DFT results

According to PBE+D3, antifluorite disodium sulfide (Fm-3m) has a unit-cell parameter a of 6.440 Å. When it is measured, a = 6.53 Å (fluorite, X-ray diffraction).
According to revTPSS, TaCl4 (C2/m) has a computed Eg of 1.33 eV.
At the r²SCANh level, NdVO4 (I41/amd) shows a unit-cell parameter a of 7.344 Å and a c-axis length of 6.425 Å. In experiments on it, a = 7.33, c = 6.43 Å (diffraction).
At the r²SCAN0 level, Rb3Ti3O(PO4)3(P2O7) (Pca21) shows a computed smallest direct gap of 5.58 eV. In experiments on it, the band gap is 3.54 eV (orthorhombic, UV-Vis diffuse reflectance).
According to BLYP, CdSiP2 (I-42d) has an enthalpy of formation of -0.24 eV per atom. As measured, it has a formation enthalpy of -108.8 kJ/mol.
According to BLYP, A15 trichromium silicide has a G_iso of 129 GPa, a Young's modulus (isotropic average) of 325 GPa, a Poisson's ratio (polycrystalline average) of 0.256, a single-crystal elastic constant C11 of 418 GPa, a single-crystal elastic constant C12 of 123 GPa and a single-crystal elastic constant C13 of 123 GPa. In experiments on it, the shear modulus is 137 GPa, the Young's modulus is 342 GPa (single crystal, Voigt-Reuss mean of ultrasonic elastic constants), the Poisson's ratio is 0.286, the C11 is 416 GPa and the C12 is 98.7 GPa.
At the rev-vdW-DF2 level, RuGa2 (Fddd) shows an average volume per atom of 14.2 Å³/atom.
According to r²SCAN, monoclinic Ga2S3 (Cc) has an enthalpy of formation of -0.81 eV per atom. Experiment gives it a formation enthalpy of -516 kJ/mol (298 K, thermochemical tables).
At the B3LYP level, perovskite YTiO3 (Pnma) (remark: without LO-TO splitting) shows a maximum zone-center phonon frequency (no LO-TO splitting) of 651 cm^-1. In the lab, it shows a highest zone-centre phonon of 650 cm⁻¹ (single crystal, 80 K, polarized Raman scattering).
According to rev-vdW-DF2, GdRh2Si2 (I4/mmm) has a longitudinal sound speed cl of 5.73 km s⁻¹, a transverse sound speed cT of 3.29 km s⁻¹ and a Debye temperature TD of 426 K.
According to HSEsol, SbAs (R3m) has a computed Eg of 0.00 eV. In experiments on it, the band gap is 0 eV (metallic, no gap).
According to optB86b-vdW, 1T-palladium ditelluride has an average volume per atom of 24.6 Å³/atom. Experiment gives it a volume of 23.90 Å³/atom (113 K, diffraction).
At the PBE+D3 level, AuCu3-type uranium trialuminide shows an enthalpy of formation of -0.08 eV per atom. Experimentally, UAl3 (Pm-3m) has a formation enthalpy of -114.2 kJ/mol, or -0.2959 eV/atom (cubic, 298 K).
At the vdW-DF3-opt2 level, Ba4Ru3O10 (Cmce) (remark: in its own antiferromagnetic order) shows a magnetic moment per atom of 0.00 μB per atom.
According to B3LYP, Heusler Ni2MnSn (Fm-3m) has a spin contribution to the Ni magnetic moment of 0.15 μ_B and a spin contribution to the Mn magnetic moment of 4.07 μ_B.
At the BLYP level, LaCu2 (P6/mmm) shows a unit-cell parameter a of 4.401 Å and a c-axis length of 3.984 Å. When LaCu2 (P6/mmm) is measured, a = 4.346, c = 3.807 Å (diffraction).
At the vdW-DF3-opt2 level, mcconnellite (copper(I) chromite) shows a unit-cell parameter a of 2.929 Å and a c-axis length of 17.334 Å. As measured, CuCrO2 (R-3m) has a = 2.975, c = 17.102 Å (mcconnellite).
At the HSE level, Eu3Sb4S9 (Pnma) shows a computed Eg of 0.85 eV.
At the MS2 level, cobalt difluoride (CoF2) (P4_2/mnm) shows a single-crystal elastic constant C33 of 202 GPa, a single-crystal elastic constant C44 of 36.6 GPa and a single-crystal elastic constant C66 of 87.4 GPa.
According to r²SCAN, thallium vanadium sulfide (Tl3VS4) (I-43m) has a computed Eg of 2.19 eV. When it is measured, the band gap is 1.76 eV (cubic, photoconductivity).
According to B3LYP, Ni3S2 (R32) has a spin contribution to the Ni magnetic moment of 0.00 μ_B.
According to revTPSS, dreyerite (bismuth orthovanadate) has a G_iso of 36.2 GPa, a Young's modulus (isotropic average) of 98.5 GPa, a Poisson's ratio (polycrystalline average) of 0.360, a single-crystal elastic constant C11 of 191 GPa, a single-crystal elastic constant C12 of 43.4 GPa and a single-crystal elastic constant C13 of 86.0 GPa.
According to r²SCAN, orthorhombic gadolinium ferrite has an average volume per atom of 11.5 Å³/atom. Experiment gives it a volume of 11.50 Å³/atom (diffraction).
According to vdW-DF-cx, TlHgCl3 (Pnma) has an average volume per atom of 27.0 Å³/atom.